Formula  Symmetry  Method  Remark  Result  expt.
CsCuLu$_{2}$Se$_{3}$Te  Cmcm  HSE06 hybrid DFT  -  theoretical E$_{g}$ (direct) 2.27 eV; theoretical band gap with SOC 1.83 eV  -
InN  P42/mnm  HSE06 hybrid DFT  -  theoretical E$_{g}$ (direct) 0.82 eV; theoretical band gap with SOC 0.82 eV  InN (P63mc): band gap = 0.7 eV (photoluminescence); InN (phase not stated): band gap = 0.7 eV (approximate, revised value)
tetragonal PdS  -  HSE06 hybrid DFT  -  theoretical E$_{g}$ (direct) 1.06 eV  band gap = 1.6 eV
KNaAl2Te2S2  C2/c  HSE06 hybrid DFT  -  theoretical E$_{g}$ (direct) 3.45 eV; theoretical band gap with SOC 3.23 eV  -
O$_{6}$ScY$_{3}$  Ia$\bar{3}$  HSE06 hybrid DFT  -  theoretical E$_{g}$ (direct) 5.40 eV; ρ 4.81 g/cc; decomposition energy (negative if stable) 28 meV/atom  -
AlGaGeN$_{4}$Zn  I$\bar{4}$  HSE06 hybrid DFT  -  theoretical E$_{g}$ (direct) 3.69 eV; theoretical band gap with SOC 3.69 eV; ρ 5.44 g/cc; decomposition energy (negative if stable) 11 meV/atom  -
β-O$_{7}$Si$_{2}$Y$_{2}$  -  HSE06 hybrid DFT  -  theoretical E$_{g}$ (direct) 6.62 eV  -
ZnTaSbO6  P42nm  HSE06 hybrid DFT  -  theoretical E$_{g}$ (direct) 4.37 eV; ρ 7.48 g/cc; decomposition energy (negative if stable) 12 meV/atom  -
K2AlH5  P4/mmm  HSEsol  -  theoretical E$_{g}$ (direct) 3.60 eV; ρ 1.52 g/cc; decomposition energy (negative if stable) -26 meV/atom  -
BiF$_{8}$In  P2$_{1}$/c  HSE06+D3  -  theoretical E$_{g}$ (direct) 4.92 eV; theoretical band gap with SOC 4.94 eV; ρ 5.36 g/cc; decomposition energy (negative if stable) 7 meV/atom  -
NaNdO$_{2}$  I4$_{1}$/amd  HSE06 hybrid DFT  4f levels left out  theoretical E$_{g}$ (direct) 4.97 eV  -
AlBr$_{2}$Cs$_{2}$LiTe$_{2}$  P2/c  HSE06 hybrid DFT  -  theoretical E$_{g}$ (direct) 3.15 eV; theoretical band gap with SOC 2.77 eV  -